First-principles data

BaAg5Zn2 (space group Immm), (010) surface, 11.4 Å film / DFT (r2SCAN) / work function φ 3.60 eV
Ru₂Y₃Zn(110) surface (space group P4/mmm, tetragonal), 9.6 Å film / DFT-PBEsol / surface energy 1.46 J m-2
Li4CuNBr2 (space group Immm), (100) surface, 9.1 Å film / DFT (r2SCAN) / mean NN distance 2.097 Å / film thickness (nucleus to nucleus) 7.606 Å / minimum distance between any two atoms 1.772 Å
AsGa₄P₃ (space group I4̄2m, tetragonal), Ge dopant on an As site (GeAs), 1 in 4 / DFT (r2SCAN) / lattice parameter along the a axis 5.490 Å / length of lattice vector c 11.08 Å / average nearest-neighbor distance at the 4-coordinate dopant site 2.424 Å / volumetric strain based on volume per atom 0.103 %
Au₃InMg₂Y₃ (space group Amm2, orthorhombic) / DFT (r2SCAN) / V/N 22.6 Å^3/atom
YbAg2Si2 (space group I4/mmm), (100) surface, 8.3 Å film / DFT (r2SCAN) / surface energy 1.29 J m-2
AsAu₃Ba₂Sn₄ (space group P4̄m2, tetragonal), neutral Au interstitial (Auᵢ), 30-atom cell, from the pure elements / r²SCAN+SOC (remark: doubtful: it includes the strain energy of another functional's geometry) / ΔEf 0.51 eV
rhombohedral Cl₃Cr (space group R3̄, rhombohedral) / r²SCAN+rVV10 / hole eff. mass (directional harmonic avg.) 2.767 m0 / largest atomic spin magnetic moment 2.955 Bohr magnetons [experimental value: ordered moment = 2.86 μB (for Cr, at 5.5 K, by neutron diffraction, on a single crystal)]
BiO₄P(100) surface (space group Cmcm, orthorhombic), 10.5 Å film / hybrid DFT (HSE06) / mean NN distance 1.665 Å / film thickness (nucleus to nucleus) 9.304 Å / minimum distance between any two atoms 1.520 Å
GaInO₄Zn (space group R3m, rhombohedral), Ir dopant on a Ga site (IrGa), 1 in 4 / optB88-vdW (remark: doubtful: it includes the strain energy of another functional's geometry) / substitutional energy 5.56 eV
CdMg₂O₅Zn₂ (space group Imm2, orthorhombic) / GW (G₀W₀@r²SCAN) / calculated width of the largest electronic gap close to EF 2.278 eV / calculated occupied-unoccupied gap 2.278 eV
Cl₆HgK₂Mn(110) surface (space group P1̄, triclinic), 3.6 Å film / HISS (remark: not the ground state; doubtful: the cells may differ in a second way, such as a distortion that only some of them made, so their differences needn't come from the stated change) / calculated band gap 3.79 eV